{"compound": "Ba₃In₂Lu₂O₉", "space_group": "R32, no. 155", "method": "r2SCAN meta-GGA", "volume [Å³/atom]": 15.8}
{"compound": "Ag₂In₂S₅Zn", "space_group": "Cm, no. 8", "method": "r²SCAN+rVV10", "volume [Å³/atom]": 23.1}
{"compound": "Sr4GeAs4", "space_group": "P-43n", "method": "r²SCAN+rVV10", "volume [Å³/atom]": 29.0}
{"compound": "CNb₂", "space_group": "P3̄m1, no. 164", "method": "rev-vdW-DF2", "volume [Å³/atom]": 14.0}
{"compound": "Hf₃Se₂", "space_group": "I4/mmm, no. 139", "method": "vdW-DF-cx", "volume [Å³/atom]": 20.5}
{"compound": "Mg4NiIn", "space_group": "Immm", "method": "r2SCAN meta-GGA", "volume [Å³/atom]": 20.1}
{"compound": "BaLa₂O₂", "space_group": "I4/mmm, no. 139", "system": "nonmagnetic calculation", "method": "r2SCAN meta-GGA", "volume [Å³/atom]": 34.9}
{"compound": "CsCl-type TlI", "space_group": "Pm-3m", "method": "PBE0", "volume [Å³/atom]": 38.6, "measured": "volume = 36.99 Å³/atom (diffraction)"}
{"compound": "Cu₂S₃SiTeZn", "space_group": "P1, no. 1", "method": "r2SCAN meta-GGA", "volume [Å³/atom]": 19.9}
{"compound": "telluronevskite (Bi₃Se₂Te)", "space_group": "P3̄m1, no. 164", "method": "r²SCAN+rVV10", "volume [Å³/atom]": 31.6}
{"compound": "K₂N₂Si", "space_group": "Ibam, no. 72", "method": "r2SCAN meta-GGA", "volume [Å³/atom]": 16.4}
{"compound": "AlSr₂Zn₂", "space_group": "Immm, no. 71", "method": "r2SCAN meta-GGA", "volume [Å³/atom]": 26.4}
{"compound": "Mg4GeSi", "space_group": "R-3m", "method": "r²SCAN+rVV10", "volume [Å³/atom]": 21.2}
{"compound": "PtSr₂Zn₃", "space_group": "Fmmm, no. 69", "method": "r2SCAN meta-GGA", "volume [Å³/atom]": 24.1}
{"compound": "ordered In₀.₇₅Al₀.₂₅Sb", "space_group": "P4̄3m, no. 215", "method": "r²SCAN+rVV10", "volume [Å³/atom]": 32.5}
{"compound": "O₈TlV₃", "space_group": "P2₁/m, no. 11", "method": "r2SCAN meta-GGA", "volume [Å³/atom]": 13.7, "measured": "volume = 13.55 Å³/atom (diffraction)"}